DFT results

crystal	symmetry	system	measured	theory	result
VCu4Al	F-43m	-	-	DFT (r2SCAN)	bulk modulus 145 GPa
Pt2Al	Pnma	-	-	DFT (r2SCAN)	net magnetic moment 0.00 μB per atom
Y2Hf4O11	C2	-	-	DFT-PBE	calculated least direct gap 4.09 eV
KClO4·H2O	P1	-	-	a fit to the RPA's screening (on r2SCAN's bands)	inverse range of the screening 1.44 Å⁻¹
tetragonal CaEu$_{4}$Cl$_{4}$F$_{6}$	#139	-	-	DFT (r2SCAN)	formation energy -3.64 eV per atom
tetragonal Na$_{2}$WO$_{4}$ (sodium tungstate)	#122	-	-	hybrid DFT (HSE06)	net magnetic moment 0.00 μB per atom
monoclinic PtTeCl	#12	-	-	r2SCAN+D4	volume 28.1 Å³ per atom
triclinic Ca$_{2}$CrN$_{3}$	#2	-	-	DFT-PBE	density 3.49 g/cm³; energy above competing phases -160 meV/atom; cohesive energy 4.96 eV/atom
tetragonal ordered Cs$_{0.5}$K$_{0.5}$CaF$_{3}$	#123	-	-	r2SCAN0	formation energy -3.78 eV per atom
cubic rubidium nickel fluoride	#221	start: HSE06	-	spin-polarised G0W0@HSE06	margin from the conduction edge up to the lowest empty d level by G0W0 from HSE06 0.00 eV
NaPdGe	I-42m	-	-	DFT (r2SCAN)	net magnetic moment 0.00 μB per atom
orthorhombic KMn$_{2}$CrO$_{6}$	#63	-	-	r2SCAN+U	formation energy -2.09 eV per atom
trigonal Mn$_{3}$CoNi$_{2}$Sb$_{3}$	#156	-	-	DFT (r2SCAN)	largest atomic moment 3.86 μB; magnetisation 0.86 T; size of the spin polarisation at Fermi level 62 %; lead of parallel spins over the best other order 30 meV per magnetic atom
tetragonal BaInO$_{2}$Cl	#99	-	-	r2SCAN+rVV10	volume 20.9 Å³ per atom
orthorhombic RbFeSeBr$_{2}$	#57	-	-	r2SCAN+rVV10	formation energy -1.07 eV per atom
rhombohedral Tm$_{2}$Ir$_{3}$Cu	#166	-	-	DFT-PBEsol	energy to lift an f electron into the empty bands, in the Hubbard-I limit 4.4 eV
dwornikite (NiSO$_{4}$·H$_{2}$O)	-	-	volume = 9.52 Å³/atom (273 K, diffraction)	DFT-PBE	volume 9.9 Å³ per atom
rhombohedral Eu$_{2}$IrH$_{6}$Cl	#166	-	-	DFT-PBE	volume 14.3 Å³ per atom
orthorhombic ordered Ta$_{0.5}$Nb$_{0.5}$WB$_{2}$	#25	-	-	DFT (r2SCAN)	net magnetic moment 0.00 μB per atom
orthorhombic MnFeO$_{4}$	#63	-	-	r2SCAN+U	density 4.16 g/cm³; energy above competing phases 230 meV/atom
orthorhombic CuHgSCl	#55	-	CuHgSCl (orthorhombic): density = 6.16 g/cm³ (295 K, from X-ray cell)	r2SCAN+rVV10	density 6.41 g/cm³; energy above competing phases 0 meV/atom; cohesive energy 2.83 eV/atom
trigonal ZrSeS	#156	-	-	the RPA on formation and cohesion (on PBEsol's orbitals)	cohesive energy by the RPA 5.26 eV per atom
monoclinic Cs$_{2}$OsO$_{4}$Cl$_{2}$	#5	-	-	r2SCAN+rVV10	net magnetic moment 0.00 μB per atom
MgVF4	I41md	-	-	r2SCAN+U	net magnetic moment 0.00 μB per atom